formula  symmetry  system  theory  calculated band gap [eV]  measured
ruthenarsenite (ruthenium arsenide)  -  uniaxial [001] strain of -3%, laterally clamped  SCAN  0.0  -
ScBi₂AlO₆  R3  -  HSE03  2.5  -
α-molybdenum diboride  P6/mmm  -  SCAN  0.0  band gap = 0 eV (hexagonal, metallic, no gap)
Y₂InGaO₆  P6̄m2  ε_[112̄0] = +2%, uniaxial  PBE0@PBE  4.7  -
Sb₂WO₆  Aea2  under biaxial strain of +1.5% in the (010) plane  HSE06@PBE  2.4  Sb2WO6 (P-1): band gap = 2.38 eV (nanostructure, UV-vis absorption edge of a suspension)
polar orthorhombic hafnia  Pca2₁  uniaxial [010] strain of +1.6%, laterally clamped  HSE06@PBE  6.3  unstrained HfO2 (phase not stated): band gap = 5.8 eV
GeSi3O8  C2  -  HSE06@PBE  6.9  -
CdZnSSe  P6̄m2  -  PBE0  1.5  Cd0.5Zn0.5S0.5Se0.5 (wurtzite, P63mc): band gap = 2.43 eV (film, 300 K, optical transmission)